Simulation summary

formula  space group  system  measured  theory  remark  result
trigonal NbSi2N4  P-3m1  -  -  r²SCAN+rVV10  -  net moment 0.00 μB per atom
CuVO3  R3c  -  -  DFT (r2SCAN)  -  net moment 0.00 μB per atom
defect chalcopyrite cadmium gallium telluride  -  -  volume 31.32 Å³/atom (diffraction)  DFT (PBE)  -  volume 33.7 Å³ per atom
orthorhombic CsTiVF6  Imma  transition: Curie  -  r²SCAN fit to orders, mean field  -  mean-field Curie temperature by the fit to orders 132 K
monoclinic GdTa4Os5  P2/m  -  -  DFT (r2SCAN)  -  calculated band gap 0.00 eV
trigonal RbCaLuSe3  P3m1  -  -  r²SCAN+rVV10  -  energy of formation -2.02 eV per atom
triclinic Cs2RbAs7  P1  start: r²SCAN  -  G0W0@r²SCAN  -  least direct gap by G0W0 from r2SCAN 2.22 eV; excess of the least direct gap over the band gap by G0W0 from r2SCAN 0.00 eV
tetragonal Li2Mn(NH2)N  P-421m  -  -  r²SCAN+rVV10  -  largest atomic moment 3.36 μB; magnetisation 0.00 T; lead of parallel spins over the best other order -768 meV per magnetic atom
NaCl-type uranium mononitride  -  -  band gap 0 eV (a metal, no gap)  DFT (PBE)  -  calculated band gap 0.00 eV
cubic NaFe5O8  F-43m  -  -  r²SCAN+U  -  density 4.59 g/cm³; energy above competing phases 71 meV/atom
tetragonal FeMo2O6  P42/mnm  -  -  DFT (r2SCAN)  -  net moment 0.44 μB per atom
NiMn2VO6  P1  -  -  r²SCAN+U+rVV10  the magnetic order is undecided  largest atomic moment 4.00 μB; magnetisation 0.59 T; lead of parallel spins over the best other order -10 meV per magnetic atom
tetragonal KCuCoF6  P4/nmm  -  -  r²SCAN+U  -  largest atomic moment 3.07 μB; magnetisation 0.00 T; lead of parallel spins over the best other order -125 meV per magnetic atom
rhombohedral NaLuHf2O6  R3  -  -  DFT (r2SCAN)  -  calculated band gap 5.26 eV
cubic CsTl2Cl6  F-43m  -  -  DFT (r2SCAN)  -  volume 29.8 Å³ per atom
tetragonal ditantalum boride (Ta2B)  I4/mcm  -  -  DFT (PBE)  -  net moment 0.00 μB per atom